First-principles data

HSE06 predicts that Ca2La2Mn2O9 [P321] has a calculated minimum direct energy gap of 4.11 eV, a mass density of 5.29 g/cc and an E_hull (compound itself excluded from the hull) of 33 meV per atom.
r2SCAN+U predicts that La438 [I4/mmm] has a calculated minimum direct energy gap of 1.20 eV.
HSE06 gives K2Pd3S4 [Fmmm] a calculated minimum direct energy gap of 2.18 eV.
HSE06 gives Ca2Hf3O8 [C2/m] a calculated minimum direct energy gap of 5.98 eV, a calculated band gap with SOC of 5.84 eV, a mass density of 6.71 g/cc and an E_hull (compound itself excluded from the hull) of 44 meV per atom.
HSE06 gives Al4SnO8 [P-1] a calculated minimum direct energy gap of 4.81 eV.
HSE06 predicts that K2UW2O10 [Pnma] has a calculated minimum direct energy gap of 4.07 eV.
HSE06 predicts that KGe3P3 [C2/m] has a calculated minimum direct energy gap of 1.43 eV.
HSE06 gives Pt2Br3F5 [P2_1] a calculated minimum direct energy gap of 2.38 eV and a calculated band gap with SOC of 2.33 eV.
HSE06 predicts that germanium dioxide [Pbcn] has a calculated minimum direct energy gap of 4.07 eV, a calculated band gap with SOC of 4.07 eV, a mass density of 6.29 g/cc and an E_hull (compound itself excluded from the hull) of 20 meV per atom. Measurements on GeO2 (rutile, P42/mnm) find a band gap of 4.68 eV and an optical gap of 5.35 eV (direct-allowed transition). Measurements on GeO2 (tetragonal, P42/mnm) find a density of 6.239 g/cm³ (298 K).
HSE06 predicts that Ba3InAs3 [Pnma] has a calculated minimum direct energy gap of 1.05 eV and a calculated band gap with SOC of 0.96 eV.
HSE06 gives GdLu2H3O3 [I-4m2] a calculated minimum direct energy gap of 5.01 eV and a calculated band gap with SOC of 4.68 eV.
HSE06 predicts that MnC4O5N [C2/c] has a calculated minimum direct energy gap of 3.80 eV.
HSE06 gives Na2SbAsTe4 [P2/m] a calculated minimum direct energy gap of 1.32 eV and a calculated band gap with SOC of 0.79 eV.
HSE06 gives lead(II) oxide [P4/nmm] a calculated minimum direct energy gap of 2.81 eV, a mass density of 8.30 g/cc and an E_hull (compound itself excluded from the hull) of -172 meV per atom. When it is measured, the smallest direct gap is 2.84 eV (300 K, optical absorption) and the density is 9.334 g/cm³ (litharge, 300 K, X-ray cell volume).
HSE06 gives NaCdInI2Br2 [Pnma] a calculated minimum direct energy gap of 2.92 eV and a calculated band gap with SOC of 2.85 eV.
HSEsol predicts that rock-salt MgS [Fm-3m] has a calculated minimum direct energy gap of 4.92 eV, a mass density of 2.71 g/cc and an E_hull (compound itself excluded from the hull) of -808 meV per atom. Experimentally, it has a density of 2.68 g/cm³ (cubic, 298 K).
r2SCAN gives Ba2SrCaZr2Nb2O12 [R-3] a calculated minimum direct energy gap of 1.52 eV.
HSE06 predicts that calcium gallate [P2_1/m] has a calculated minimum direct energy gap of 5.22 eV and a calculated band gap with SOC of 5.22 eV.
HSE06 predicts that copper(I) sulfate [Fddd] has a calculated minimum direct energy gap of 3.13 eV.
HSE06 gives K3Cu3W2S7 [P2_1] a calculated minimum direct energy gap of 0.65 eV.
HSE06 gives YCdScTe4 [Imma] a calculated minimum direct energy gap of 0.59 eV and a calculated band gap with SOC of 0.28 eV.
HSE06 predicts that TeSO6 [C2/m] has a calculated minimum direct energy gap of 2.60 eV and a calculated band gap with SOC of 2.44 eV.
HSE06 predicts that Gd16O25 [R3] has a calculated minimum direct energy gap of 0.37 eV.
HSE06 gives CdAu2O4 [I4_1/a] a calculated minimum direct energy gap of 2.98 eV.
r2SCAN+U+rVV10 gives gallium vanadate [Cmcm] a calculated minimum direct energy gap of 3.64 eV.
HSE06 gives Sc2GeSe4 [Fd-3m] a calculated minimum direct energy gap of 1.29 eV and a calculated band gap with SOC of 1.21 eV.
HSE06 gives NaRuO3 [R-3] a calculated minimum direct energy gap of 2.33 eV.
HSE06 gives CsLa3SnTe3 [Pmmn] a calculated minimum direct energy gap of 0.21 eV.
HSE06 gives LaTa3O9 [Pnma] a calculated minimum direct energy gap of 4.34 eV and a calculated band gap with SOC of 4.31 eV. In experiments on LaTa3O9 (perovskite), the band gap is 3.87 eV.
HSE06 predicts that Ge3MoTe3O2F16 [C2] has a calculated minimum direct energy gap of 2.74 eV.
HSE06 predicts that Be2Ga5P5Se2 [Pmn2_1] has a calculated minimum direct energy gap of 2.25 eV, a mass density of 4.13 g/cc and an E_hull (compound itself excluded from the hull) of 22 meV per atom.
HSE06 gives Lu2O2Te [Pnma] a calculated minimum direct energy gap of 2.70 eV and a calculated band gap with SOC of 2.31 eV.